crystal; space group; system; method; remark; result; experimental value
ScPb2SbO6; P4/mmm; -; DFT (PBEsol); -; "lattice constant a 5.720 Å; lattice constant c 4.069 Å; density 8.446 g/cm³; mean distance to the nearest neighbour 2.159 Å; shortest distance from Sc to its first shell of neighbours 2.034 Å; longest distance from Sc to its first shell of neighbours 2.091 Å"; -
MoS₂; -; isolated sheet; DFT (PBEsol); -; "mean distance to the nearest neighbour 2.397 Å; height between the outermost atoms 3.451 Å; lattice constant a 3.132 Å; lattice constant b 5.655 Å; mean distance from the Mo site to its 8 nearest neighbours 2.502 Å"; -
Ti2NbAl5; Pmm2; -; PET-OMAD-S (machine-learned potential); -; volume 15.8 Å³/atom; -
monoclinic Li₂MnO₃; -; +3% biaxial strain in the (001) plane; vdW-DF; -; "hole mass (harmonic mean over directions) 2.877 m_e; largest spin moment on one atom 2.626 μB"; unstrained Li2MnO3 (C2/m): ordered moment = 2.296 μB (single crystal, for Mn, 10 K, single-crystal neutron diffraction)
MnP-type PtSi; -; -; PET-OMat-S (machine-learned potential); without LO-TO splitting; highest zone-center phonon 407 cm-1; -
MnCoPt6; P4mm; -; PET-OMat-S (machine-learned potential); -; volume 14.9 Å³/atom; -
Bi₂O₃; No. 132; -; r2SCAN meta-GGA; -; "lattice constant a 5.463 Å; lattice constant c 5.650 Å; density 9.177 g/cm³; mean distance to the nearest neighbour 2.346 Å"; Bi2O3 (α, P21/c): density = 9.39 g/cm³
K2TaNbO6; R3m; -; HSE06@PBE; -; calculated band gap 4.08 eV; KTa0.5Nb0.5O3 (alloy): band gap = 3.6 eV